## Ge5C in P21, +1.5% uniaxial strain along [010]
DFT-HSE06 results
density of states within about 0.4 eV of the Fermi level: 0.115 states/eV per atom
uniaxial stress, positive in tension: 1.031 GPa

## Na2 O2 Pd1 in R3̄m, #166
SevenNet-0 (machine-learned potential) results
remark: doubtful: it relaxed to a cell whose proportions differ from the given one's by over 8%; without LO-TO splitting
highest zone-center phonon: 259 cm⁻¹

## Mg5 Sr1 in P6/mmm, #191
rev-vdW-DF2 results
volume: 28 Å³ per atom

## ordered Hf₃Te₀.₅Se₁.₅ in Amm2, #38, (001)-plane biaxial strain: +1.5%, cell clamped out of plane
optB88-vdW results
density of states within about 0.2 eV of the Fermi level: 0.373 states/eV per atom

## Ba3 Co1 O6 in C2/m, #12
DFT-HSE06 results
remark: doubtful
theoretical band gap: 0.3 eV

## MoRu2Ni in P-6m2
DFT-PBEsol results
lowest optical phonon at the zone centre (negative if imaginary): 108.1 cm⁻¹
resistivity from phonons at 300 K (in the basal plane): 22.87 μΩ cm
resistivity from phonons at 300 K (along c): 29.84 μΩ cm
electron-phonon coupling constant λ: 0.727
electrons' mean free path at 300 K: 2.672 nm

## MgTe in Fm-3m
PET-OMat-S (machine-learned potential) results
volume: 27 Å³ per atom
experiment: MgTe (P63mc): volume 32.42 Å³/atom (diffraction)

## Be2 Cd1 S2 Se1 in Imm2, #44
DFT-r2SCAN results
formation energy: -1.0 eV per atom